Computed values

We ran revTPSS on L12 LaPd₃ and found that its volume is 18 Å³/atom. Measurements on it find a volume of 18.85 Å³/atom (diffraction). We ran r2SCAN+D4 on MnP-type PtSi and found that its volume is 15 Å³/atom. Measurements on it find a volume of 14.79 Å³/atom (diffraction). We ran r2SCAN+D3 on Mn₃Si (#225) and found that its volume is 11 Å³/atom. Experiment gives Mn3Si (Fm-3m) a volume of 11.67 Å³/atom (diffraction). When BaCuSF (#129) is calculated with SCAN, the volume is 19 Å³/atom. When KYbSiS4 (P21) is calculated with r2SCAN0, the volume is 24 Å³/atom. When it is measured, the volume is 24.10 Å³/atom (298 K, diffraction). We ran r2SCAN+D3 on vysotskite (PdS) and found that its volume is 17 Å³/atom. Measurements on it find a volume of 17.08 Å³/atom (diffraction). We ran PBE+U on Na2MnGe2Se6 (I4/mcm) and found that its volume is 28 Å³/atom. In the lab, Na2MnGe2Se6 (I4/mcm) shows a volume of 26.19 Å³/atom (153 K, diffraction). We ran r2SCAN+rVV10 on CsIO₃ (#160) and found that its volume is 20 Å³/atom. In experiments on it, the volume is 20.37 Å³/atom (296 K, diffraction).